Computed values

With DFT (r2SCAN), we obtain for CuB3SeS3 (No. 12) a shear modulus of 56 GPa and a Young's modulus of 138 GPa.

In the lab, PdS (tetragonal PdS, P42/m) shows a highest zone-centre phonon of 400.1 cm⁻¹ (ceramic, 10 K, Raman scattering). With a learned potential, harmonic, on a structure that the potential relaxed and DFT didn't, we obtain for PdS (P6<sub>3</sub>/mmc) a lowest optical phonon at Γ (negative if imaginary) by a learned potential of 103 cm⁻¹, a highest phonon at Γ without the LO shift by a learned potential of 238 cm⁻¹, a lowest phonon among the waves that double the cell (negative if imaginary) by a learned potential of 48 cm⁻¹, a most imaginary phonon (negative, or 0 if there is none) by a learned potential of -35 cm⁻¹ and a top of the phonon spectrum by a learned potential of 293 cm⁻¹.

With DFT (r2SCAN), we obtain for Au<sub>2</sub>In<sub>3</sub>Ga (P-4m2) a root-mean-square Fermi velocity of 12.37 10⁵ m/s, a plasma frequency along a of 7.24 eV, a plasma frequency along b of 7.24 eV and a plasma frequency along c of 7.19 eV.

Calculations on Li<sub>2</sub>ZnGa (F-43m) with DFT (r2SCAN) yield a shear modulus of 39 GPa and a Young's modulus of 94 GPa.

With r²SCAN+rVV10, we obtain for ScSbTe<sub>3</sub>(001) surface (Pnma) a surface energy of 0.18 J/m².

Calculations on beta-PdZn (P4/mmm) (spin-orbit: if heavy) with DFT (r2SCAN) yield a resistivity at 300 K of a square wire 8 nm wide in r2SCAN, with any correction for spin-orbit coupling of 12.1 μΩ cm.

Calculations on MgIn<sub>4</sub>P<sub>4</sub>Te (P1) with r²SCAN+rVV10 yield a density of 4.54 g/cm³ and a cohesive energy of 3.35 eV/atom.

Calculations on LuYGaSbO<sub>7</sub> (C2/c) with DFT (r2SCAN) yield a calculated band gap of 3.77 eV.

With Boltzmann equation in PET-MAD, on a structure that the potential relaxed and DFT didn't, we obtain for PbTeO3 (P41) (temperature: 300) a mean width of the phonons, as a share of their frequency, at 300 K by the Boltzmann equation in a learned potential of 8.85 %.

Calculations on Li<sub>2</sub>Fe<sub>4</sub>B<sub>5</sub> (Fmmm) with DFT-PBEsol yield a largest atomic moment of 1.67 μB, a magnetisation of 0.00 T, a size of the spin polarisation at Fermi level of 0.00 % and a lead of parallel spins over the best other order of -9 meV per magnetic atom.

Calculations on MnTiSiO<sub>5</sub> (C2/c) with r²SCAN+U yield a volume of 11.0 Å³ per atom.

Calculations on Ru4Ge3Si (R3) with DFT (r2SCAN) yield a formation energy of -0.35 eV per atom.